Simulation summary

At the HSE06@PBE level, willemite-II Si3N4 [I-43d] shows a calculated band gap of 5.6 eV. As measured, Si3N4 (amorphous) has a band gap of 5.0 eV (298 K).
At the HSE06@PBE level, a sheet of WMoSe4 (+2.4% biaxial strain in its plane) (remark: doubtful: the step to a band edge, which was taken from another method's bands, may not hold here) shows a calculated band gap of 1.9 eV.
At the WC level, Ti2Ru [Fm-3m] shows a calculated band gap of 0.0 eV.
At the HSE06@PBE level, an atomically thin sheet of Sn2SeTe (+1% in-plane biaxial strain) (remark: doubtful: the k-points may have missed a band edge, or a crossing of bands) shows a calculated band gap of 1.3 eV.
At the revPBE+D3 level, ZnPbTe2 [P-4m2] shows a calculated band gap of 0.6 eV.
According to WC, Zn3CdS4 [P3m1] has a calculated band gap of 1.3 eV. Experiment gives Cd0.25Zn0.75S (alloy, P63mc) a band gap of 3.2 eV (film, optical absorption).
At the HSE06@PBE level, AlInZn2O5 [P63/mmc] shows a calculated band gap of 3.5 eV.
According to HSE06@PBE, SnSi5C6 [P3m1] (+1.2% isotropic strain within the (0001) plane) has a calculated band gap of 1.9 eV.
According to PBE0@PBE, Mo2SSe2Te [P3m1] (+1.6% biaxial strain in the (0001) plane) has a calculated band gap of 1.4 eV.
At the HSE06@PBE level, AlGa2N3 [I-4m2] (strained +4.5% in shear between [100] and [001]) shows a calculated band gap of 3.6 eV. In the lab, AlGa2N3 (alloy, P63mc) shows a band gap of 4.09 eV (film, photoluminescence peak).
According to DFT-PBEsol, Al5In3N8 [Pm] (cell parameters taken from Ga3Al5N8) has a calculated band gap of 2.1 eV.
According to DFT-PBE, HfZr3O8 [Amm2] has a calculated band gap of 4.1 eV.
According to DFT-r2SCAN, Co3PdGe2Si2 [Pm] has a calculated band gap of 0.0 eV.
At the HSE06@PBE level, Ta3LuO9 [P21/m] shows a calculated band gap of 5.3 eV.
At the optB88-vdW level, ScBN2 [Pmm2] shows a calculated band gap of 0.4 eV.
At the r2SCAN+D3(BJ) level, hexagonal La2O3 [P-3m1] (+2% axial strain along [0001] at fixed cross-section) shows a calculated band gap of 4.3 eV. In experiments on unstrained La2O3 (P-3m1), the band gap is 6.0 eV (indirect, approximate).